Computed values

Lu2NiB2 (P4/mbm) by GGA-PBE -> E$_{form}$ -0.35 eV per atom
monoclinic Rb$_2$GeS$_3$ (C2/m), (100) plane strained biaxially by +1% by MACE-MPA-0+D3(BJ) (machine-learned potential) -> E(ε) − E(0) 0.686 meV atom⁻¹, mean in-plane stress σ$_∥$ (positive = tensile) 0.353 GPa
rhombohedral Si$_7$C$_3$ (R3m), +1.5% biaxial (0001) strain at constant perpendicular cell length by GGA-PBE -> theoretical E$_g$ 0.00 eV
GeZr3O8 (C222) by GGA-PBE -> modulus of rigidity (Hill average) 45.82 GPa, modulus of elasticity (Hill average) 126.1 GPa
hexagonal TaWSe$_4$ (P$\bar{6}$m2), +1.5% biaxial (0001) strain at constant perpendicular cell length by rev-vdW-DF2 -> near-Fermi-level density of states (DOS, window half-width ≈ 0.2 eV) 0.438 states/eV per atom, E(ε) − E(0) 6.083 meV atom⁻¹, mean in-plane stress σ$_∥$ (positive = tensile) 3.061 GPa
MgCdZn2Te4 (Cm) by MACE-MPA-0 (machine-learned potential) -> lowest ω$_{opt}$(Γ) (< 0 if imaginary) 33.66 1/cm
GaSb (Pa-3), at 2 GPa by GGA-PBEsol -> average volume per atom 25.1 Å³/atom
R8 germanium (R$\bar{3}$) by Tersoff (force field) -> average volume per atom 20.9 Å³/atom [observed: Ge (Fd-3m): volume = 22.63 Å³/atom (298 K, diffraction)]